Simulation summary

AuIn$_3$Sb$_2$Te$_2$ in P$\bar{4}$m2, No. 115 by SevenNet-0 (machine-learned potential) => average volume per atom 35.8 Å³ per atom
AuIn2Sn2Sb in R-3m by PBEsol => average volume per atom 25.0 Å³ per atom
ZnCdO$_2$ in P4/mmm, No. 123 by vdW-DF3-opt2 => average volume per atom 11.8 Å³ per atom
BaCrF$_6$ in R$\bar{3}$m, No. 166, at 12 GPa by PBEsol => average volume per atom 11.9 Å³ per atom; vs measured: BaCrF6 (R-3m) at ambient pressure: volume = 13.83 Å³/atom (diffraction)
SnSi$_2$ in I4$_1$/amd, No. 141 by PET-MAD-S 1.6 (machine-learned potential) => average volume per atom 24.6 Å³ per atom
WSe2 in P63mc by rVV10 => average volume per atom 21.5 Å³ per atom; vs measured: WSe2 (P63/mmc): volume = 20.15 Å³/atom (diffraction)
Ga3BiSeTe5 in Cm by rVV10 => average volume per atom 31.8 Å³ per atom
As2SSe2 in C2/m by rVV10 => average volume per atom 23.2 Å³ per atom
TaNbVN3 in P3 by r2SCAN => average volume per atom 10.7 Å³ per atom
FrLuO$_2$ in P6$_3$/mmc, No. 194 by PBEsol => average volume per atom 17.9 Å³ per atom
Ca$_2$MgNP in P4/mmm, No. 123 by r2SCAN => average volume per atom 18.7 Å³ per atom
Ba$_2$Ag$_3$Ga in Pmm2, No. 25 by MACE-MPA-0 (machine-learned potential) => average volume per atom 30.2 Å³ per atom
Ir$_2$InGa in P4/mmm, No. 123 by AM05 => average volume per atom 15.1 Å³ per atom
V4Se3S5 in Cm by r2SCAN+D3(BJ)-ATM => average volume per atom 19.2 Å³ per atom
SrRu$_2$O$_6$ in P$\bar{3}$1m, No. 162 by r2SCAN+rVV10 => average volume per atom 13.4 Å³ per atom
Sn2Se3 in P-3m1 by rVV10 => average volume per atom 27.4 Å³ per atom
BeZnGe$_2$P$_2$As$_2$ in P1, No. 1 by PET-OMAD-S+D3(BJ) (machine-learned potential) => average volume per atom 19.0 Å³ per atom
Ga$_2$Al$_2$TeSe$_5$ in P1, No. 1 by r2SCAN => average volume per atom 26.9 Å³ per atom
Ca$_3$V$_2$O$_8$ in C2/m, No. 12 by PBEsol => average volume per atom 12.8 Å³ per atom
Mn$_2$CoIn in F$\bar{4}$3m, No. 216, -1.5% biaxial strain in the (111) plane by r2SCAN+rVV10 (remark: not the ground state) => average volume per atom 14.2 Å³ per atom
CsLiCu2Br4 in I222 by BLYP => average volume per atom 34.8 Å³ per atom
Ga$_6$PAs$_5$ in P3m1, No. 156 by PBEsol => average volume per atom 22.2 Å³ per atom
BaCaBeSb2 in Cmc21, -1.6% biaxial strain in the (100) plane by HISS => average volume per atom 29.3 Å³ per atom
RuAl$_4$ in P$\bar{6}$m2, No. 187 by MS1 => average volume per atom 15.5 Å³ per atom